Simulation summary

compound & symmetry & system & theory & remark & mean atomic volume [Å³ per atom] & lab value \\
\hline
ordered In0.2Sc0.2Ga0.2Al0.4N & Cm & - & r²SCAN & - & 12.3 & - \\
Ge5SSe3Te & R3m & - & r²SCAN & - & 24.0 & - \\
As5P3 & P3m1 & - & HSE06+D3(BJ) & - & 20.9 & - \\
L12 Pd3Sn & Pm-3m & (110) plane strained biaxially by +2% & MACE-MPA-0 (machine-learned potential) & - & 17.1 & unstrained Pd3Sn (Pm-3m): volume = 15.71 Å³/atom (diffraction) \\
BaGaSi & P-6m2 & - & PET-OMat-S (machine-learned potential) & - & 27.3 & - \\
bismuth-I & - & (11-20) plane strained biaxially by -0.8% & GGA-PBEsol & - & 34.1 & unstrained Bi (R-3m): volume = 35.39 Å³/atom (diffraction) \\
Sc3SiTeSe & Imm2 & - & GGA-PBEsol & doubtful: it relaxed to a cell whose proportions differ from the given one's by over 8% & 21.3 & - \\
Cd2Mg4S5O & Cm & - & r²SCAN & - & 21.4 & - \\
InAl4N2P3 & R3m & - & HISS+SOC & - & 16.9 & - \\
Ta3Li2 & I4/mmm & - & HISS & - & 17.5 & - \\
BaNiLiGa & R3m & - & GGA-PBEsol & - & 21.8 & - \\
2H-niobium diselenide & - & - & BEEF-vdW & - & 24.1 & volume = 21.44 Å³/atom (diffraction) \\